## AuLu3O6 (P-1)
HSE06 results
density: 10.50 g/cm³
mean distance to the nearest neighbour: 2.085 Å
lattice constant a: 3.483 Å
lattice constant b: 5.455 Å
lattice constant c: 6.971 Å
mean distance from the Au site to its 4 nearest neighbours: 1.990 Å

## ZnCu2I4 (I-42m), +1% axial strain in the [100] direction
HSE06 results
calculated band gap: 3.09 eV
experiment: ZnCu2I4 (I-42m): band gap 3.1 eV (film, optical absorption)

## BiAgLiNa (F-43m)
PET-MAD-S 1.6 (machine-learned potential) results
lowest optical phonon at the zone centre (negative if imaginary): 77.66 cm⁻¹

## Ni5Ta (F-43m), -2.4% axial strain in the [111] direction
r2SCAN results
density of states within about 0.2 eV of the Fermi level: 0.682 states/eV per atom
energy relative to the unstrained cell: 6.948 meV/atom
uniaxial stress, positive in tension: -8.148 GPa

## ScYLi2Se2S2 (P2/m)
r2SCAN+D3(BJ)-ATM results
remark: doubtful
mean electron mass: 0.52 electron masses

## Ga3Cs3SbAs2H3 (R3)
PET-MAD-S 1.6 (machine-learned potential) results
bulk modulus: 32 GPa

## InCoIrSc (F-43m)
OFR2 results
calculated band gap: 0.00 eV

## Sc2CAs (P6_3/mmc)
LDA results
density of states within about 0.2 eV of the Fermi level: 0.252 states/eV per atom

## VNbO5 (P4/nmm), at p = 3 GPa
LDA+U results
calculated band gap: 1.82 eV

## TiAuAgCs2S4 (C222)
TASK results
hole mass (harmonic mean over directions): 0.771 m_e

## ordered PbSe0.5Te0.5 (R-3m), (0001) plane strained biaxially by +3%, remaining dimensions unchanged
PBEsol results
lowest optical phonon at the zone centre (negative if imaginary): -27.66 cm⁻¹

## RbCoSe2 (I-4m2)
HSE06 results
density of states within about 0.2 eV of the Fermi level: 0.398 states/eV per atom

## BiLaO2Br2 (P4mm)
HSE06 results
energy of formation: -2.18 eV per atom

## ZnGaNi2 (P6_3/mmc)
SCAN results
remark: doubtful: it includes the strain energy of another functional's geometry
energy of formation: -0.22 eV per atom

## wurtzite ZnO (P63mc), +0.8% biaxial strain in the (11-20) plane
DD-r2SCANH results
calculated band gap: 2.71 eV
experiment: unstrained ZnO (P63mc): band gap 3.2 eV (bulk)

## Re3Si (Pm-3n)
PET-OMat-S (machine-learned potential) results
volume: 14.6 Å³ per atom

## MoW2S6 (Cm)
r2SCAN+D3(BJ) results
mean distance from W to its 6 nearest neighbours: 2.402 Å

## Ta2Sr2O7 (C2/m)
MACE-MPA-0 (machine-learned potential) results
bulk modulus: 75 GPa

## TaLaBa2O6 (R-3)
vdW-DF2 results
volume: 17.3 Å³ per atom

## Zn2BeS3 (Imm2)
PBEsol results
lowest optical phonon at the zone centre (negative if imaginary): 93.40 cm⁻¹
mean electronic relative permittivity: 5.849
long-wavelength refractive index (mean over directions): 2.418

## SiSe2 (I4/mcm)
r2SCAN+D3(BJ) results
energy of formation: -0.47 eV per atom
experiment: SiSe2 (Ibam): formation enthalpy -180 kJ/mol (298 K, thermochemical tables)

## MgAu4Sn (F-43m)
LDA results
Poisson's ratio (Hill average): 0.389
longitudinal speed of sound in a polycrystal: 3.632 km/s
transverse speed of sound in a polycrystal: 1.550 km/s
elastic Debye temperature: 195.3 K

## Ga3Cu2La (P6/mmm), +1.6% biaxial strain parallel to (10-10)
PBEsol results
volume: 17.2 Å³ per atom

## Mo2RuNb (Imm2)
PBEsol results
lowest optical phonon at the zone centre (negative if imaginary): 90.04 cm⁻¹
electron-phonon coupling constant λ: 1.087
electrons' mean free path at 300 K: 2.882 nm